Computed values

orthorhombic Ca$_{3}$In$_{2}$O$_{6}$ (Pbam); r²SCAN; magnetic moment per atom: 0.00 μB per atom
CaWO4 (I41/a); AMSET without the carriers' screening of phonons (r²SCAN's bands fitted to HSE06's, with spin-orbit coupling); relative contribution of polar optical phonons to electron scattering in the pure crystal at 900 K: 99 %; thermoelectric power factor (PF) anisotropy ratio, best/worst axis, with electron doping optimised for the best axis (AMSET, T = 900 K): 1.7; peak n-type thermoelectric power factor S²σ at 900 K along the most favorable axis, from AMSET: 1.4 μW/(cm K²); n-type electrical conductivity from AMSET at a carrier density of 10¹⁹ cm⁻³ and T = 900 K: 0.00 S/cm; electron mobility at n = 10¹⁹ cm⁻³ and 900 K (AMSET): 0.0 cm² V⁻¹ s⁻¹
trigonal Sc$_{3}$PtCu$_{2}$ (P$\bar{3}$m1); r²SCAN, with independent particles; imaginary refractive index k of the film at 248 nm: 2.18; n$_{film}$(248 nm): 2.45
SnGe (F-43m), (211) surface; r²SCAN; surface formation energy: 0.89 J/m^2
orthorhombic Cs$_{2}$Ce$_{2}$Te$_{5}$ (Cmce); r²SCAN+rVV10; average volume per atom: 38.0 Å³/atom
rhombohedral Ta$_{3}$Te$_{2}$ (R32); r²SCAN; crystallographic density D$_{x}$: 10.85 g/cm^3; signed distance to the hull of all other phases (positive above): 926 meV atom⁻¹; atomisation energy per atom: 5.08 eV per atom; DOS at the Fermi level: 1.01 per eV per atom
hexagonal Y$_{5}$In$_{3}$ (P6$_{3}$/mcm); r²SCAN; E$_{f}$: -0.54 eV per atom
rhombohedral Ra$_{3}$Sc$_{4}$O$_{9}$ (R$\bar{3}$m); MPB, on r²SCAN with the gap of HSE06; lower wavelength bound of a waveguide's anomalous-dispersion regime: 591 nm
cubic CuAl$_{2}$S$_{4}$ (Fd$\bar{3}$m); r²SCAN+rVV10; theoretical energy gap: 0.00 eV
rock-salt TmP; r²SCAN; incompressibility: 96 GPa
tetragonal MgBeSn$_{2}$P$_{4}$ (I$\bar{4}$); PBEsol, with HSE06's band energies; acoustic-phonon share of the inverse hole mobility 1/μ$_{h}$ (nearest 5%): 10 %; momentum relaxation time τ$_{m}$ for holes: 61 fs; hole mobility μ$_{h}$ along the tetragonal, trigonal or hexagonal c axis: 160 cm² V⁻¹ s⁻¹; full-matrix-element hole mobility along the axis where it is largest: 200 cm² V⁻¹ s⁻¹; thermopower magnitude at a hole density of 10¹⁸ cm⁻³ from the same model: 430 μV K⁻¹; hole DOS effective mass from the HSE06 band structure: 0.67 m0
FeSbSe (P21/c); AMSET without the carriers' screening of phonons (r²SCAN's bands fitted to HSE06's, with spin-orbit coupling); μ$_{n}$ at 600 K from AMSET: 8 cm² V⁻¹ s⁻¹; (S²σ)_max (n-type, T = 600 K, AMSET): 56.9 μW/(cm K²); n-type Seebeck coefficient S (10¹⁹ cm⁻³, 600 K, AMSET): -619 μV K⁻¹; zT_max (n-type, 600 K, assumed κ$_{lat}$): 1.71; second-best-axis μ$_{n}$ at 600 K computed with AMSET: 9 cm² V⁻¹ s⁻¹; polar optical phonon scattering rate of electrons in the pure crystal at 600 K: 73.2 per ps
monoclinic Li$_{5}$VSi$_{2}$O$_{8}$ (C2); r²SCAN+U; average volume per atom: 10.5 Å³/atom
tetragonal MgTiIn$_{2}$ (P4/mmm); r²SCAN+rVV10, from the optical spectrum; ħω_p (Drude): 3.50 eV
monoclinic InNb$_{3}$O$_{9}$ (P2$_{1}$); r²SCAN; magnetic moment per atom: 0.00 μB per atom
Cl6PtTl2 (#225); r²SCAN+rVV10; magnetic moment per atom: 0.00 μB per atom
CdI2-type SiS$_{2}$ (P$\bar{3}$m1), temperature: 600, bands: hse06, doping: 19; r²SCAN's bands fitted to HSE06's (with spin-orbit coupling); HSE06+SOC band gap of the bands used (negative for band overlap): 2.21 eV
cubic YZr$_{2}$Sn (Fm$\bar{3}$m); r²SCAN; crystallographic density D$_{x}$: 6.90 g/cm^3; signed distance to the hull of all other phases (positive above): 425 meV atom⁻¹; atomisation energy per atom: 4.81 eV per atom; DOS at the Fermi level: 1.07 per eV per atom
Pb6Te5 (C2/m), (021) surface; r²SCAN+rVV10; surface formation energy: 0.34 J/m^2
monoclinic BaCu$_{2}$Sn$_{2}$ (C2/m), (71$\bar{1}$)-oriented surface; r²SCAN+rVV10; WF: 3.35 eV
monoclinic Zn(N$_{3}$)$_{2}$ (C2); r²SCANh; E$_{f}$: 0.42 eV per atom [observed: Zn(N3)2 (phase not stated): formation enthalpy = 52 kcal/mol (298.15 K)]
rhombohedral MgTiN$_{2}$ (R$\bar{3}$m); r²SCAN; ion-clamped dielectric constant: 9.99; lowest optical phonon frequency at Γ: -51 1/cm; top of the phonon spectrum at Γ with the LO–TO correction applied: 710 1/cm
orthorhombic NaLuCl$_{4}$ (Pbcn); HSE06; E$_{f}$: -2.28 eV per atom
hexagonal Nb$_{2}$Co$_{3}$Ga (P6$_{3}$/mmc), (11$\bar{2}$1)-oriented surface; r²SCAN; surface formation energy: 2.57 J/m^2
trigonal GaSiO$_{3}$ (P$\bar{3}$1m); HSE06; theoretical lowest direct bandgap: 5.49 eV; theoretical electronic band gap E$_{g}$ with SOC included: 5.49 eV
Ag2HgSiSe4 (Pmn21), (110) surface; r²SCAN; surface formation energy: 0.17 J/m^2
monoclinic ErO(OH); r²SCAN+rVV10; crystallographic density D$_{x}$: 7.95 g/cm^3; signed distance to the hull of all other phases (positive above): -29 meV atom⁻¹
wurtzite ZnO; r²SCAN; average volume per atom: 11.8 Å³/atom [observed: volume = 11.80 Å³/atom (diffraction)]
monoclinic CaMn$_{2}$SnO$_{6}$ (P2$_{1}$); r²SCAN+U; crystallographic density D$_{x}$: 5.52 g/cm^3; signed distance to the hull of all other phases (positive above): 97 meV atom⁻¹
monoclinic LiPt$_{8}$P$_{2}$ (C2/m); r²SCAN; E$_{f}$: -0.42 eV per atom
orthorhombic BaMg$_{5}$Al$_{2}$ (Immm); r²SCAN; E$_{f}$: -0.11 eV per atom
tetragonal ZnGa$_{2}$GeN$_{4}$ (I$\bar{4}$2m); r²SCAN+rVV10; E$_{f}$: -0.53 eV per atom